Simulation summary

1. Sn3Ge8Si3 (Cm), under uniaxial strain of +2.25% in the [001] direction: SevenNet-0 (machine-learned potential) volume 25 Å³/atom
2. potassium metasilicate (K2SiO3) (C2/c): PBE ⟨dNN⟩ (Si site, 3-fold coordination) 1.587 Å
3. mercury monobromide (HgBr) (I4/mmm), under uniaxial strain of +1.6% in the [100] direction: HSE06@PBE theoretical minimum direct band gap 3.353 eV
4. CoPtNi2 (C2/m): PBEsol density of states within about 0.2 eV of the Fermi energy 1.296 states/eV per atom, ⟨vF⟩ 2.526 10⁵ m/s, electron spin polarization in an energy window around EF -72.06 %, largest single-site spin moment (m_max) 1.797 μB
5. Zr2VWMn4 (R-3m): PET-OMat-S (machine-learned potential) lowest zone-center optical phonon frequency (negative if imaginary) 148.9 cm^-1
6. CsAu3S2 (P-3m1): r2SCAN electron band mass 0.38 m_e
7. GaAlO3 (R3c): HSE06@PBE theoretical minimum direct band gap 5.389 eV [experiment: GaAlO3 (alloy, R-3c): band gap = 6.45 eV (film, XPS energy-loss onset)]
8. aluminium monosulfide (AlS), 2D sheet: r2SCAN average in-plane Young's modulus of the sheet 41.61 N/m
9. TaSn2ReS8 (P2/m): r2SCAN+D3(BJ) volume 22 Å³/atom
10. WMoS2Se2, 2D sheet, under an in-plane biaxial strain of +1.6%: GFN1-xTB (tight binding) (remark: without LO-TO splitting) top zone-centre optical mode 395 cm^-1
11. LaYNb2O8 (P2), +0.75% biaxial strain in the (100) plane: PBEsol volume 13 Å³/atom
12. LaPd2Ge2 (I4/mmm): LDA formation enthalpy -0.9 eV atom⁻¹